Formula & Symmetry & System & Method & Result & observed \\
\hline
CrHf$_{4}$N$_{3}$ & No. 57 & - & r2SCAN meta-GGA & volume 13.8 Å^3/atom & - \\
Al$_{2}$O$_{5}$Si & No. 63 & - & HSE06 hybrid DFT & Young's modulus calculated with HSE06 329 GPa; elastic shear modulus μ at the HSE06 level 130 GPa; HSE06 bulk modulus 239 GPa; modulus of elasticity in the stiffest direction 451 GPa & Al2O5Si (sillimanite, Pnma): Young's modulus 236 GPa (single crystal, isotropic average), shear modulus 91.5 GPa (298 K, Voigt-Reuss-Hill average), bulk modulus 166.4 GPa (single crystal, Reuss average of single-crystal stiffnesses, Brillouin scattering) \\
CoMn$_{3}$Sc$_{2}$ & No. 194 & (0001)-oriented surface, treated as non-magnetic & DFT (PBEsol) & vacuum work function 2.87 eV & - \\
B$_{2}$Y$_{3}$ & No. 71 & - & r2SCAN meta-GGA & magnetic moment per atom 0.00 μ_B/atom & - \\
Ag$_{2}$MgO$_{2}$ & No. 2 & - & r2SCAN meta-GGA & formation energy -1.22 eV atom⁻¹ & - \\
SrTiC & P4/nmm & - & r2SCAN meta-GGA & density ρ 3.11 g/cm3; signed distance to the hull of all other phases (positive above) 146 meV atom⁻¹; E$_{coh}$ per atom 5.21 eV atom⁻¹; N(E$_{F}$) 0.43 per eV per atom & - \\
K$_{2}$Mo$_{3}$Na$_{2}$O$_{12}$V & No. 99 & - & r2SCAN meta-GGA & volume 11.5 Å^3/atom & - \\
As$_{2}$Si$_{3}$ & No. 194 & start: HSE06 & GW (G₀W₀@HSE06) & calculated band gap 2.12 eV & - \\
tetragonal dimolybdenum boride & - & - & r2SCAN meta-GGA & volume 12.1 Å^3/atom & volume 12.15 Å³/atom (diffraction) \\
Mg2ZrAu & Ama2 & - & r2SCAN meta-GGA & calculated band gap 0.00 eV & - \\
ScIrS3 & R-3 & - & r2SCAN+rVV10 & formation energy -1.30 eV atom⁻¹ & - \\
CaO$_{2}$Si & No. 74 & - & r2SCAN meta-GGA & density ρ 3.05 g/cm3; signed distance to the hull of all other phases (positive above) 370 meV atom⁻¹; E$_{coh}$ per atom 5.65 eV atom⁻¹ & - \\
Zn2MnSnO6 & R3 & - & r2SCAN+U+rVV10 & formation energy -1.79 eV atom⁻¹ & - \\
Rh$_{3}$Sn & No. 59 & - & the RPA on the bulk modulus (on r2SCAN's orbitals) & RPA bulk modulus 220 GPa & - \\
CuGaMoO$_{5}$ & No. 29 & - & r2SCAN+rVV10 & volume 11.0 Å^3/atom & - \\
MgRu$_{5}$ & No. 6 & - & r2SCAN meta-GGA & magnetic moment per atom 0.00 μ_B/atom & - \\